crystal  space group  system  functional  result  measured
L12-ordered CoPt₃  -  tetrahedral spin order  LDA  DOS within ~0.4 eV of E_F 1.557 states/eV per atom; maximum local spin moment 1.737 μB; total energy relative to the calculation initialised with parallel magnetic moments 66.52 meV per Co atom  CoPt3 (Pm-3m): ordered moment 1.64 μB (for Co, polarized neutron diffraction)
LaIrCoO₆  P312  -  optB88-vdW  theoretical VBM–CBM gap 0.00 eV  -